Calculated properties

MACE-MPA-0 (machine-learned potential) predicts that ScInN2 (space group C2/m) has a lowest optical phonon frequency at Γ (imaginary shown as negative) of 102.3 cm^-1.
DFT-PBE predicts that Li3BiO4 (space group Pmn21) has a lowest optical phonon frequency at Γ (imaginary shown as negative) of 66.77 cm^-1.
PET-OMAD-S (machine-learned potential) gives BaHfInSi2 (space group Cmmm) a lowest optical phonon frequency at Γ (imaginary shown as negative) of 27.22 cm^-1.
DFT-PBEsol predicts that yttrium trifluoride (YF3) (space group P-3m1) (at 12 gigapascals) has a lowest optical phonon frequency at Γ (imaginary shown as negative) of 132.0 cm^-1, a one-third of the trace of the high-frequency dielectric tensor of 2.505, an orientationally averaged refractive index in the long-wavelength limit of 1.583 and an optical birefringence (extraordinary minus ordinary) of 0.016. In experiments on YF3 (Pnma) at ambient pressure, the electronic permittivity is 2.453 (along c, 295 K, polarized infrared reflectance) and the refractive index is 1.46 (at 2500 nm).
DFT-PBEsol predicts that 2H-carborundum (-1% biaxial strain parallel to (0001)) has a lowest optical phonon frequency at Γ (imaginary shown as negative) of 252.7 cm^-1 and a one-third of the trace of the high-frequency dielectric tensor of 7.125. When unstrained SiC (2H, P63mc) is measured, the electronic permittivity is 6.84 (along c).
DFT-PBEsol predicts that ordered W0.5Mo0.5O3 (space group P4cc) (-1% biaxial strain parallel to (100)) has a lowest optical phonon frequency at Γ (imaginary shown as negative) of -191.3 cm^-1.
DFT-PBEsol gives rutile magnesium difluoride (space group P4_2/mnm) (-1.2% biaxial strain parallel to (001)) a lowest optical phonon frequency at Γ (imaginary shown as negative) of 74.61 cm^-1, a one-third of the trace of the high-frequency dielectric tensor of 2.004, an orientationally averaged refractive index in the long-wavelength limit of 1.415 and an optical birefringence (extraordinary minus ordinary) of 0.014. Measurements on unstrained MgF2 (P42/mnm) find a size of the birefringence of 0.012 (single crystal, at 589.3 nm). Measurements on unstrained MgF2 (rutile, P42/mnm) find an electronic permittivity of 1.9. Measurements on unstrained MgF2 (tetragonal, P42/mnm) find a refractive index of 1.38 (anisotropic).
PET-OMat-S (machine-learned potential) predicts that In3AuSn (space group Cm) (remark: doubtful) has a lowest optical phonon frequency at Γ (imaginary shown as negative) of 28.36 cm^-1.
PET-OMAD-S (machine-learned potential) gives ZnHgTe2 (space group R3m) (-2% biaxial strain in the (0001) plane) a lowest optical phonon frequency at Γ (imaginary shown as negative) of 24.25 cm^-1.
PET-OMAD-S (machine-learned potential) gives ScAg2 (space group I4/mmm) a lowest optical phonon frequency at Γ (imaginary shown as negative) of 129.4 cm^-1.
PET-OMat-S (machine-learned potential) gives copper indium selenide (CuInSe2) (space group R3m) a lowest optical phonon frequency at Γ (imaginary shown as negative) of 36.20 cm^-1.
DFT-r2SCAN gives HfGe3O8 (space group P-42m) a lowest optical phonon frequency at Γ (imaginary shown as negative) of -201.5 cm^-1, a one-third of the trace of the high-frequency dielectric tensor of 4.502 and an orientationally averaged refractive index in the long-wavelength limit of 2.122.
PET-MAD-S 1.6+D3(BJ) (machine-learned potential) predicts that Li2TiWF12 (space group R-3m) has a lowest optical phonon frequency at Γ (imaginary shown as negative) of -49.30 cm^-1.
PBE+D4 predicts that a 2D slab of gallium(II) selenide (GaSe) has a lowest optical phonon frequency at Γ (imaginary shown as negative) of 49.61 cm^-1.
PET-OMat-S (machine-learned potential) predicts that La2MnAlO6 (space group R-3) has a lowest optical phonon frequency at Γ (imaginary shown as negative) of -631.7 cm^-1.
DFT (LDA) gives La2SSe2 (space group P-6m2) a lowest optical phonon frequency at Γ (imaginary shown as negative) of -82.19 cm^-1.